DFT results

Compound  Space group  System  Method  Remark  Result  experiment
YAg3P  P4mm  -  DFT (PBEsol)  -  lowest optical phonon at the zone centre (negative if imaginary) 93.09 cm⁻¹  -
Mo6BGe2  P-31m  -  MS-PBEl  -  volume 16.2 Å³/atom  -
AlSe  P6_3/mmc  -  r2SCAN-L  doubtful: it includes the strain energy of another functional's geometry  energy of formation -0.38 eV/atom  -
InAl4P5  R3m  ε_biax = +1% in the (0001) plane  HSE06 hybrid DFT  -  theoretical smallest direct gap 2.740 eV  -
CoGa2  P4/mmm  -  MACE-MPA-0 (machine-learned potential)  -  volume 14.8 Å³/atom  -
MgMoRh2  P4/mmm  -  r2SCAN meta-GGA  -  energy of formation -0.33 eV/atom  -
CdB2GeO6  R-3  -  DFT (PBEsol)  doubtful  hole mass (harmonic mean over directions) 1.645 m_e  -
LiBiTi2O6  P4mm  -  PBE0  without LO-TO splitting  top optical phonon 853 cm-1  -
SrIn2O4  Pnma  -3% biaxial strain in the (010) plane, other dimensions held  r2SCAN meta-GGA  -  mean distance to the nearest neighbour 2.179 Å; shortest distance from In to its first shell of neighbours 2.098 Å; longest distance from In to its first shell of neighbours 2.231 Å  -
Cs2NaTaTe4  I-42m  -  DFT (PBEsol)  -  elastic constant C33 28.31 GPa; elastic constant C44 2.97 GPa; highest zone-centre vibration of the computed cell 212.6 cm⁻¹; Poisson's ratio (Hill average) 0.335; longitudinal speed of sound in a polycrystal 1.974 km/s; transverse speed of sound in a polycrystal 0.984 km/s  -
CuIn  P6_3/mmc  uniaxial strain ε = +3% along [1-100]  DFT-LDA  -  volume 17.5 Å³/atom  -
LaCu2InO4  P-3m1  -  r2SCAN meta-GGA  without LO-TO splitting  top optical phonon 709 cm-1  -
VRh3  Pm-3m  +1.5% uniaxial strain along [111]  rev-vdW-DF2  -  volume 13.7 Å³/atom  unstrained VRh3 (Pm-3m): volume = 13.55 Å³/atom (diffraction)
CsLiCu2Br4  I222  uniaxial strain ε = -1% along [100]  DFT (PBEsol)  -  energy relative to the unstrained cell 0.132 meV/atom; uniaxial stress, positive in tension -0.135 GPa  -
Ba2CrTaSO5  I4mm  -  HSE06 hybrid DFT  not the ground state  energy of formation -2.57 eV/atom  -
PdGa5  P-62m  -  WC  -  theoretical band gap 0.00 eV  PdGa5 (I4/mcm): band gap = 0 eV (a metal, no gap)